| Compound | Space group | measured | Method | Remark | Result |
|---|---|---|---|---|---|
| hafnium niobium carbide Hf$_{2}$NbC$_{3}$ | P$\bar{3}$m1 | - | r2SCAN | - | vibrational free energy (50 K) 69 meV/atom; vibrational free energy (100 K) 67 meV/atom; vibrational free energy (200 K) 58 meV/atom; vibrational free energy (298 K) 42 meV/atom; vibrational free energy (600 K) -43 meV/atom; vibrational free energy (1000 K) -211 meV/atom |
| barium iridium oxide Ba$_{3}$IrO$_{6}$ | P4/mnc | - | HSE06 | - | electronic permittivity 4.83; refractive index 2.20; birefringence 0.010; reflectance below the gap 0.140; electronic polarisability 22.5 Å³ per formula unit |
| α-Na$_{2}$S$_{2}$ | P$\bar{6}$2m | Na2S2 (P63/mmc): highest zone-centre phonon 450 cm⁻¹ (powder, Raman) | r2SCAN | without LO-TO splitting | highest zone-center phonon 479 cm-1 |
| AsCoS | P2$_{1}$3 | - | r2SCAN | signs depend on the cell's orientation | Pockels coefficient (r41) 0.16 pm/V |